At the r2SCAN+D4 level, hafnium tin carbide MAX phase shows a bulk modulus of 150 GPa. As measured, Hf2SnC (P63/mmc) has a bulk modulus of 169 GPa (211 MAX phase, hexagonal, powder, 300 K, high-pressure energy-dispersive XRD in DAC).
According to BLYP, fergusonite lanthanum niobate [C2/c, No. 15] has an electronic permittivity of 4.46.
At the rVV10 level, magnesium tetraboride (MgB4) [Pnma, No. 62] shows a lattice constant a of 5.537 Å, a lattice constant b of 4.400 Å and a lattice constant c of 7.352 Å. Experimentally, it has a = 5.464, b = 4.428, c = 7.472 Å (diffraction, on the paper's own axes).
At the BEEF-vdW level, In2Li2GeS6 [Cc, No. 9] shows a volume of 23.8 Å³ per atom. Measurements on it find a volume of 22.29 Å³/atom (296 K, diffraction).